First-principles data

compound  symmetry  case  functional  remark  volume [Å³/atom]  measured
C11b Cr2Al  I4/mmm  -  HSEsol  -  11.9  -
Ba4Zr4O11  Amm2, #38  -  DFT (PBEsol)  -  15.4  -
Cu2HPS4  P1  -  DFT-LDA  -  15.5  -
Zn4Hg3Se3Te4  R3m, #160  -1% (0001) biaxial strain  SG4  -  27.8  -
Cu6V2S4TeSe3  Cm, #8  +1% (001) biaxial strain  DFT (PBEsol)  -  20.6  -
Pb2ZnWO6  I4/m, #87  at 6 GPa  DFT (r2SCAN)  -  12.4  -
LiNbIrAl  F-43m, #216  -  MS2  -  14.3  -
Tl4MnSnF12  R-3m, #166  -  DFT (PBEsol)  -  17.2  -
UBi  Pm-3m, #221  -  rVV10  -  29.1  UBi (Fm-3m): volume = 32.22 Å³/atom (diffraction)
In3GaAs2Sb2  Pmm2, #25  +3% (001) biaxial strain  PET-OMat-S (machine-learned potential)  -  32.2  -
Sr3CaS4  P4/mmm, #123  -  DFT-LDA  -  24.9  -
TaWSSe3  P-3m1, #164  at 6 GPa  HSE06+D3(BJ)  -  17.8  -
In2PAs  P3m1  -  DFT-LDA  -  25.8  -
V4AuAlB2  P-6m2  -  DFT-LDA  -  12.1  -
CdMnSe2  Cm, #8  +0.8% (001) biaxial strain  DFT (r2SCAN)  -  27.3  -
AuAl8  I4/mmm, #139  -  AM05  -  16.0  -
Nb3Au2  I4/mmm  -  r2SCAN+SOC  -  17.6  volume = 17.34 Å³/atom (diffraction)
Zr4Cu  C2/m, #12  -  PET-OMAD-S (machine-learned potential)  -  20.1  -
CTe2  P42/mnm, #136  at 0.5 GPa  PBEsol+D3(BJ)  -  27.4  -
Zr6TiV3Ag2  I4mm  -  DFT (PBEsol)  doubtful  18.6  -
WMoP2Sb2  Cm, #8  +1.2% (001) biaxial strain  DFT (PBEsol)  -  17.8  -
B8 BaO  -  -1.6% (11-20) biaxial strain  r2SCAN+rVV10  -  19.9  -
TaNbMn2Ni4  P4/mmm  -1% uniaxial strain along [001]  MACE-MPA-0 (machine-learned potential)  -  12.9  -
MgRh4ZnGa2  P4/mmm, #123  100% unlike-species pairs, P4/mmm ordering  DFT (r2SCAN)  -  13.6  -
TiAgF6  Fm-3m, #225  -  PET-MAD-S 1.6 (machine-learned potential)  -  16.8  TiAgF6 (P-1): volume = 14.10 Å³/atom (diffraction)
ScLi4Sn  F-43m, #216  -  DFT (PBEsol)  -  17.5  -
Cd2Zn3S2Se3  Imm2, #44  -  PET-OMat-S (machine-learned potential)  -  24.5  -
In2GaAlSb4  Amm2  +0.5% biaxial strain in the (001) plane  MACE-MPA-0 (machine-learned potential)  -  33.0  -
Cd5ZnS4TeSe  Pm, #6  -  Stillinger-Weber (force field)  -  25.8  -
MgMn4SeTe4  R3m, #160  -  DFT (PBEsol)  -  29.6  -
In4N2AsSb  P-4m2  +1% uniaxial strain along [100]  DFT (PBEsol)  -  22.5  -
V3Cr3Sb2  R32, #155  -  DFT (r2SCAN)  doubtful: a missing or small moment may come from starting with too little spin, or none  14.0  -